DFT results

ordered Sc0.5Ga0.25Al0.25N in I-4, No. 82, neutral interstitial nitrogen (N_i), 32-atom host supercell by HSE06 (remark: doubtful) => computed width of the largest electronic gap close to E_F 1.627 eV
SiN2 in Pa-3, F substituting for N, 1 in 16 by LDA => computed width of the largest electronic gap close to E_F 4.078 eV, computed gap between the highest occupied and lowest unoccupied levels 4.078 eV
indium gallium aluminum phosphide In3Ga3AlP7 in R3m, No. 160, cadmium at the indium position (CdIn) (site 3 of 3), 1-in-9 replacement by HSE06 (remark: doubtful) => computed width of the largest electronic gap close to E_F 1.569 eV, total spin magnetic moment of the cell 0.000 Bohr magnetons, largest single-site spin moment (m_max) 0.000 Bohr magnetons
ZrPtSSe3 in Pm, No. 6, neutral antisite platinum on the zirconium sublattice (PtZr), 24-atom host supercell by r²SCAN0 => computed width of the largest electronic gap close to E_F 1.631 eV, computed gap between the highest occupied and lowest unoccupied levels 1.631 eV
ordered Sr0.5Ca0.5CuF4 in I-4, No. 82 by r²SCAN+D3(BJ) => computed width of the largest electronic gap close to E_F 2.994 eV, computed gap between the highest occupied and lowest unoccupied levels 1.885 eV
cesium palladium cobalt sulfide Cs2Pd2CoS4 in Fmmm, No. 69 by GW (G0W0 from r²SCAN) => computed width of the largest electronic gap close to E_F 0.936 eV, computed gap between the highest occupied and lowest unoccupied levels 0.936 eV
titanium platinum nickel germanide Ti5Pt3Ni2Ge5 in C2, No. 5, neutral titanium-site vacancy (VTi) (site 2 of 3), 30-atom host supercell by HSE06 => computed width of the largest electronic gap close to E_F 0.231 eV, computed gap between the highest occupied and lowest unoccupied levels 0.190 eV
ilmenite-type MgGeO3 in R-3, No. 148, phosphorus at the oxygen position (PO), 1-in-24 replacement by HSE06 => computed width of the largest electronic gap close to E_F 2.269 eV, computed gap between the highest occupied and lowest unoccupied levels 2.269 eV, total spin magnetic moment of the cell 1 Bohr magnetons, largest single-site spin moment (m_max) 0.422 Bohr magnetons [experimental value: undoped MgGeO3 (Pbca): optical gap 5.68 eV (polycrystal, 295 K, diffuse reflectance)]
CaOBr, chlorine at the bromine position (ClBr) in a sheet, 1-in-8 replacement by HSE06 => computed width of the largest electronic gap close to E_F 4.905 eV, computed gap between the highest occupied and lowest unoccupied levels 4.905 eV
Ni2VPO7 in Cm, No. 8, palladium at the nickel position (Pd_Ni), 1-in-6 replacement by DD-r²SCANH (remark: doubtful: a missing or small moment may come from starting with too little spin, or none) => computed width of the largest electronic gap close to E_F 2.599 eV, computed gap between the highest occupied and lowest unoccupied levels 2.599 eV, total spin magnetic moment of the cell 10 Bohr magnetons
Pb7S3Se4 in C2/m, No. 12, neutral antisite sulfur on the selenium sublattice (SSe) (site 2 of 2), 42-atom host supercell by HSE06 => computed width of the largest electronic gap close to E_F 0.814 eV, computed gap between the highest occupied and lowest unoccupied levels 0.814 eV
magnesium aluminum selenide MgAl2Se4 in I-42m, No. 121, antimony at the selenium position (SbSe), 1-in-20 replacement by MS1 (remark: doubtful) => computed width of the largest electronic gap close to E_F 1.149 eV
barium lead zirconium oxide BaPbZr2O6 in Cm, No. 8, neutral interstitial hydrogen (H_i), 30-atom host supercell by HSE06 => computed width of the largest electronic gap close to E_F 3.178 eV, computed gap between the highest occupied and lowest unoccupied levels 0.000 eV
nickel vanadium oxide NiVO4 in C2/c, No. 15 by HSE06 => computed width of the largest electronic gap close to E_F 1.440 eV, computed gap between the highest occupied and lowest unoccupied levels 1.440 eV, largest single-site spin moment (m_max) 0.940 Bohr magnetons
barium phosphide Ba5P4 in Cmce, No. 64 by PBEsol => computed width of the largest electronic gap close to E_F 0.818 eV, computed gap between the highest occupied and lowest unoccupied levels 0.818 eV
delafossite ScCuO2 in R-3m, Cd substituting for Cu, 1 in 7 by rev-vdW-DF2 => computed width of the largest electronic gap close to E_F 1.179 eV, computed gap between the highest occupied and lowest unoccupied levels 0.000 eV [experimental value: undoped ScCuO2 (3-layer polytype, R-3m): optical gap 3.88 eV (powder, UV-vis absorption spectra)]